Computed values

With DFT-PBEsol, we obtain for HgITe2 (space group Pmma, #51) a mass per unit volume of 7.445 g cm⁻³, an average nearest-neighbor distance ⟨d_NN⟩ of 2.869 Å, a lattice parameter a of 11.90 Å, a lattice parameter b of 4.246 Å, a lattice parameter c of 5.146 Å and a mean Hg-site bond distance (CN = 4) of 2.905 Å.
With PBE+D3, we obtain for ordered Ge0.5Si2.5N4 (space group I-4, #82) (biaxially strained by +3% in the (001) plane) (remark: doubtful) a harmonic mean of the directional hole effective masses of 1.435 m0.
Calculations on BiClSe (space group Pnma, #62) (at 1.5 GPa) with DFT-PBE yield a lowest zone-centre optic mode frequency (negative when imaginary) of 16.26 1/cm, an orientationally averaged electronic relative permittivity ε_r,∞ of 7.169 and a long-wavelength index of refraction (isotropic average) of 2.678.
With DFT-PBEsol, we obtain for calcite-type BInO3 a mass per unit volume of 5.508 g cm⁻³, an average nearest-neighbor distance ⟨d_NN⟩ of 1.539 Å, a lattice parameter a of 4.847 Å, a lattice parameter c of 15.44 Å and a mean In-site bond distance (CN = 6) of 2.168 Å. Experimentally, it has a = 4.822, c = 15.438 Å (296 K, diffraction).